First-principles data

Within DFT (PBEsol), Cd6SeTe5 [Cm] is found to have a hole effective mass (harmonic mean over directions) of 0.133 mₑ, a G_VRH of 14.23 GPa, a Young's modulus E in the Hill approximation of 38.45 GPa, a Hill-averaged Poisson ratio of 0.351 and an isotropic aggregate VP of 3.269 km s⁻¹.
Within PET-OMAD-S (machine-learned potential), 2H-CuInO2 (sheared by +3.6% between the [11-20] and [0001] axes) is found to have a strain-induced change in total energy of 0.874 meV/atom and a shear stress τ of 0.625 GPa.
PtPd2NiSi4 [P4mm] (-3.6% biaxial strain in the (001) plane) was studied in DFT (PBEsol) (remark: doubtful: the k-mesh, or the interpolation on it, may be too coarse), where its near-Fermi-level density of states (DOS, window half-width ≈ 0.2 eV) equals 0.283 states/eV per atom.
Within rev-vdW-DF2, Mn3Sb2Ta3 [Pmm2, #25] ((010) plane strained biaxially by +2.4%) is found to have a near-Fermi-level density of states (DOS, window half-width ≈ 0.2 eV) of 0.702 states/eV per atom, a DOS spin polarization near EF of 27.46 % and a maximum spin magnetic moment on a single atom of 2.426 Bohr magnetons.
Within rigid-ion Morse (force field), Ba2O6SnTi [P4/mmm, #123] ((001) in-plane biaxial strain of +4.5%, no out-of-plane cell relaxation) is found to have a lowest zone-center optical phonon frequency (negative if imaginary) of 81.22 1/cm.
CsCl-type MgTl was studied in r2SCAN meta-GGA, where its cell volume per atom equals 24 A^3/atom. When MgTl (Pm-3m) is measured, the volume is 23.88 Å³/atom (diffraction).
Within DFT (PBE), bcc Nb is found to have a near-Fermi-level density of states (DOS, window half-width ≈ 0.2 eV) of 1.469 states/eV per atom and a ⟨vF⟩ of 5.765 10⁵ m/s.
Within DFT (PBE), C2CrTa [P4/mmm, #123] is found to have a C12 of 178.3 GPa, a C13 of 100.5 GPa, a C33 of 611.3 GPa, a C44 of 144.9 GPa, a maximum spin magnetic moment on a single atom of 2.232 Bohr magnetons and a Hill-averaged Poisson ratio of 0.224.
Within HSE06 hybrid DFT, ordered MgZr0.5Ti0.5O3 [Fm-3m, #225] is found to have a calculated bandgap energy of 2.5 eV.
C2MoNb [P4/mmm, #123] was studied in PET-MAD-S 1.6 (machine-learned potential), where its lowest zone-center optical phonon frequency (negative if imaginary) equals -150.2 1/cm.
Within HSEsol, Al3LuO6 [R3, #146] (under uniaxial strain of -1.6% in the [1-100] direction) is found to have a calculated minimum direct band gap of 6.757 eV.
Within vdW-DF2, HfS3SeSn [P3m1, #156] (remark: doubtful: it includes the strain energy of another functional's geometry) is found to have a formation energy per atom of -1.0 eV per atom.
Within PBE+U, Ba5Fe2O10Sb [I4/mmm, #139] is found to have a maximum spin magnetic moment on a single atom of 4.130 Bohr magnetons.
A sheet of FeMnP2S6 was studied in r2SCAN meta-GGA, where its calculated bandgap energy equals 0.0 eV.
Within DFT (PBEsol), Co2Cd2N [Cmmm] (remark: not the ground state) is found to have a formation energy per atom of 0.2 eV per atom.
Within DFT (PBE), La5Sn3 [P63/mcm, #193] ((10-10) plane strained biaxially by +3%) is found to have a calculated bandgap energy of 0.0 eV.
Bi2GeI2 [R-3m, #166] ((0001) plane strained biaxially by -1.2%) was studied in PBE+D3(BJ), where its unit-cell parameter a equals 4.251 Å, its c-axis length equals 31.67 Å, its theoretical density equals 7.484 g/cm3, its average nearest-neighbour interatomic distance equals 3.045 Å, its shortest center-to-vertex distance in the I coordination polyhedron equals 3.250 Å and its longest center-to-vertex distance in the I coordination polyhedron equals 3.250 Å.
CMoSZr [P-6m2, #187] (P-6m2 chemical order, 100% hetero-pairs) was studied in DFT (PBEsol), where its cell volume per atom equals 14 A^3/atom.
S4SnTi [Imma, #74] was studied in LAK, where its calculated bandgap energy equals 0.5 eV.
RuSiZr [P-62m, #189] (pressurized to 6 GPa) was studied in DFT (PBEsol), where its unit-cell parameter a equals 6.588 Å, its c-axis length equals 3.626 Å, its theoretical density equals 8.055 g/cm3, its average nearest-neighbour interatomic distance equals 2.538 Å, its shortest center-to-vertex distance in the Zr coordination polyhedron equals 2.687 Å and its longest center-to-vertex distance in the Zr coordination polyhedron equals 2.991 Å. In the lab, RuSiZr (P-62m) at ambient pressure shows a = 6.684, c = 3.672 Å.
Al2CoRu [P4/mmm, #123] was studied in DFT (PBE), where its unit-cell parameter a equals 2.943 Å, its c-axis length equals 5.845 Å, its theoretical density equals 7.020 g/cm3 and its average nearest-neighbour interatomic distance equals 2.530 Å.
AsBBi2In2 [P3m1, #156] (pressurized to 2 GPa) was studied in PET-OMAD-S (machine-learned potential), where its cell volume per atom equals 27 A^3/atom.
GeO3Sr [R32, #155] was studied in DFT (PBEsol) (remark: doubtful), where its hole effective mass (harmonic mean over directions) equals 2.268 mₑ.
Within DFT (PBEsol), BrCs2F [P4/mbm, #127] is found to have a cell volume per atom of 34 A^3/atom.
Within DFT (PBEsol), TiCo [Pm-3m] (remark: doubtful) is found to have a Debye temperature from elastic constants of 394.4 K. As measured, it has a Debye temperature of 400 K (from elastic constants, quoted from Siethoff).
B4Co3Fe [Pm, #6] was studied in DFT (PBEsol), where its Co-site bond length averaged over the 7 nearest neighbours equals 2.093 Å.
Au [Fm-3m] (at 8 GPa) was studied in EAM (force field), where its cell volume per atom equals 17 A^3/atom. In the lab, Au (Fm-3m) at ambient pressure shows a volume of 16.96 Å³/atom (diffraction).
Within r2SCAN+D3(BJ), ordered MoS0.5SeTe0.5 [P21/m, #11] ((001) in-plane biaxial strain of +2.4%, no out-of-plane cell relaxation) is found to have an average electron effective mass of 0.69 mₑ.
Within MACE-MPA-0 (machine-learned potential), Co2Ni2Si5Ti3 [Pmm2, #25] is found to have a lowest zone-center optical phonon frequency (negative if imaginary) of 78.48 1/cm.
Cd2F6Hg [P-3m1, #164] was studied in DFT-LDA, where its bulk modulus B0 equals 132 GPa.
Ag5CuSn2 [Pmm2, #25] ((010) plane strained biaxially by -1%) was studied in vdW-DF-cx, where its cell volume per atom equals 18 A^3/atom.
Within DFT (PBEsol), MoPdGe [P-62m] (remark: doubtful: it includes the strain energy of another functional's geometry) is found to have a formation energy per atom of -0.1 eV per atom.